crystal; space group; case; theory; remark; result; lab value
Ti4Fe; I4/m; +1.6% biaxial strain in the (001) plane; r²SCAN; -; lowest optical phonon at the zone centre (negative if imaginary) 82.41 cm⁻¹; -
NaCrTiS4; Cm; at 2.5 GPa; LAK; -; largest spin moment on one atom 2.930 μB; -
BeHgMgS3; Imm2; under biaxial strain of -4.5% in the (001) plane; HSEsol+SOC; without LO-TO splitting; top optical phonon 590 cm⁻¹; -
PbLi2GeS4; I-42m; -; DFT-LDA; -; energy of formation -0.92 eV per atom; -
In5N2AsSb2; Cm; -; PET-MAD-S 1.6 (machine-learned potential); -; energy of formation -0.04 eV per atom; -
In2AuSrGe; I4mm; +1% [110] uniaxial strain, lateral dimensions fixed; GGA-PBEsol; without LO-TO splitting; top optical phonon 202 cm⁻¹; -
InAlP2; P-4m2; +3% biaxial strain in the (100) plane, other dimensions held; rMGGAC; -; calculated band gap 2.05 eV; In0.5Al0.5P (zincblende random alloy, F-43m): smallest direct gap = 2.6 eV (film, low-temperature optical absorption)
GaZn2Rh4Ti; P4/mmm; -; PET-OMat-S (machine-learned potential); -; energy of formation -0.69 eV per atom; -